First-principles data

Within r²SCAN, gadolinia in R3̄, rhombohedral is found to have a V/N of 15.8 Å3/atom. Experiment gives Gd2O3 (Ia-3) a volume of 15.80 Å³/atom (293 K, diffraction).
Within Boltzmann equation in r²SCAN+rVV10, arsenopyrite-type RuSbTe in P21/c is found to have a fraction of the phonon thermal conductivity carried by interband tunneling at 300 K (r2SCAN BTE) of 0.51 %, a lattice thermal conductivity anisotropy ratio κ_max/κ_min at 300 K (BTE, r2SCAN) of 1.15, a smallest principal value of the lattice thermal conductivity tensor at 300 K from the Boltzmann transport equation with r²SCAN of 17.78 W/(m K), a r2SCAN Boltzmann-equation mean phonon linewidth relative to frequency at 300 K of 0.23 % and a direction-averaged lattice contribution to the thermal conductivity at 300 K from Boltzmann transport theory at the r2SCAN level of 19.32 W/(m K).
Sr₄Nb₂O₉ in P3̄c1, trigonal was studied in r²SCAN, of the electrons alone, at long wavelengths, where its double refraction equals 0.037 and its RI equals 1.928.
Nb₂Te in C2/m, monoclinic was studied in r²SCAN, where its ratio of the second-largest to the largest principal plasma energy equals 0.95, its α_sol (flat surface) equals 44 %, its daylight transmittance at a film thickness of 10 nm equals 20 %, its plasmonic quality factor −ε_1/ε_2 at 633 nm equals 0.00, its reflectance R at λ = 633 nm equals 55 % and its polarization contrast in reflectance at 633 nm equals 6 points.